Computed values

formula & space group & system & functional & remark & result & observed \\
\hline
rutile FeF2 & P42/mnm & - & PBE & - & minimum optical phonon frequency ω$_{min}$ at the Γ point (imaginary modes negative) 81.64 cm-1 & - \\
wurtzite AlP & P6$_3$mc & [1-100] axis strained by +3%, remaining dimensions unchanged & PBE & - & E$_{strained}$ − E$_{unstrained}$ 8.501 meV atom⁻¹; σ$_{uniaxial}$ (tensile > 0) 4.278 GPa & - \\
rhombohedral SnBeSe$_2$ & R-3m & - & PBE+SOC & - & electronic density of states near the Fermi level (within about 0.2 eV) 0.187 states/eV per atom; mean Fermi velocity ⟨v$_F$⟩ 5.332 10⁵ m/s & - \\
Na2TaNbO6 & P4/mmm & - & MACE-MPA-0 (machine-learned potential) & without LO-TO splitting & highest phonon wavenumber at q = 0 (without LO–TO splitting) 883 cm-1 & - \\
monoclinic In$_2$HfWO$_7$ & Cm & - & PET-OMat-S (machine-learned potential) & - & compression modulus 104 GPa & - \\
rock-salt TiN & Fm-3m & -1% uniaxial strain along [001] & rSCAN & - & volume per atom 9.4 Å^3/atom & unstrained TiN (Fm-3m): volume 9.49 Å³/atom (diffraction) \\
hexagonal Ga$_2$AlSb$_3$ & P6$_3$mc & - & PBEsol & - & theoretical density 5.106 g/cm^3; average nearest-neighbour interatomic distance 2.652 angstrom; cell length a 4.322 angstrom; c 21.38 angstrom; avg. NN distance at the Sb site (4 neighbors) 2.655 angstrom & - \\
Sr2SbF & P4/mmm & - & RPBE & - & C13 11.74 GPa; C33 79.60 GPa; C44 18.32 GPa; polycrystalline Poisson's ratio ν (Hill average) 0.230; longitudinal acoustic velocity (polycrystalline average) 4.053 km/s; transverse wave speed c$_T$ in a polycrystalline solid 2.400 km/s & - \\
CsCl-type AuLi & Pm-3m & - & LDA & - & electronic density of states near the Fermi level (within about 0.2 eV) 0.250 states/eV per atom & - \\
beta-Sn$_3$N$_4$ & P6$_3$/m & - & PBE & - & minimum optical phonon frequency ω$_{min}$ at the Γ point (imaginary modes negative) 57.01 cm-1 & - \\
tetragonal ordered Sn$_{0.1}$Si$_{0.4}$Ge$_{0.5}$ & I-4m2 & -1.2% biaxial strain parallel to (001) & PBE & - & cell length a 3.993 angstrom; c 28.87 angstrom; theoretical density 4.288 g/cm^3; average nearest-neighbour interatomic distance 2.445 angstrom; shortest Ge–neighbor distance in the first coordination shell 2.421 angstrom; maximum first-shell bond length around germanium 2.606 angstrom & - \\
orthorhombic Pb$_2$HfTiO$_6$ & Pmm2 & - & PBEsol & without LO-TO splitting & highest phonon wavenumber at q = 0 (without LO–TO splitting) 721 cm-1 & - \\
cubic perovskite YAlO3 & Pm-3m & - & PBEsol & - & orientationally averaged effective hole mass (harmonic average) 0.723 m₀; Hill-averaged shear modulus G$_H$ 148.2 GPa; E$_{Hill}$ 362.0 GPa; C11 404.8 GPa; C12 122.0 GPa & - \\
monoclinic Pb$_4$S$_2$SeTe & Pm & +1.5% biaxial strain parallel to (100) & PBE & doubtful: the gap is so narrow that the bands may be inverted & electron band mass 0.33 m₀ & - \\
tetragonal ordered CdS$_{0.5}$Se$_{0.5}$ & P-4m2 & +1.5% biaxial strain parallel to (001) & r2SCAN & - & E$_{strained}$ − E$_{unstrained}$ 1.511 meV atom⁻¹; mean in-plane stress σ$_∥$ (positive = tensile) 0.636 GPa & - \\
monoclinic HfZrS$_2$Se$_2$ & Cm & +1.5% uniaxial deformation along [001] & PBE+D3(BJ) & - & calculated E$_g$^dir 0.454 eV & - \\
orthorhombic La$_3$Ge$_2$N$_3$O$_4$ & Immm & - & PET-OMAD-S (machine-learned potential) & - & volume per atom 12.6 Å^3/atom & - \\
tetragonal ordered InP$_{0.5}$As$_{0.5}$ & P-4m2 & - & PBEsol & - & volume per atom 26.7 Å^3/atom & - \\
Na4SbNbAs4 & I222 & - & HSEsol & - & calculated E$_g$^dir 1.751 eV & - \\
tetragonal BaCu$_2$As$_2$ & I4/mmm & - & PBEsol & - & electronic density of states near the Fermi level (within about 0.2 eV) 0.470 states/eV per atom & - \\
Ge5Si & Imm2 & +1% biaxial strain in the (001) plane & GFN1-xTB (tight binding) & doubtful: the gap is so narrow that the bands may be inverted & orientationally averaged effective hole mass (harmonic average) 0.049 m₀ & - \\
PtAu & R-3m & -1.6% biaxial strain in the (0001) plane & EAM (force field) & - & E$_{strained}$ − E$_{unstrained}$ 6.994 meV atom⁻¹; mean in-plane stress σ$_∥$ (positive = tensile) -4.050 GPa & - \\
trigonal ordered Ge$_{0.5}$Si$_{0.5}$C & P3m1 & P3m1 site ordering, fraction of unlike pairs = 12% & LAK & doubtful: it includes the strain energy of another functional's geometry & energy relative to the P3m1 ordering with 25% unlike pairs 1.273 meV atom⁻¹ & - \\
TiTaAl2 & Pmmm & at 6 GPa & PBEsol & - & cell length a 2.779 angstrom; cell length b 4.013 angstrom; c 5.533 angstrom; theoretical density 7.608 g/cm^3; average nearest-neighbour interatomic distance 2.752 angstrom; shortest Al–neighbor distance in the first coordination shell 2.737 angstrom & - \\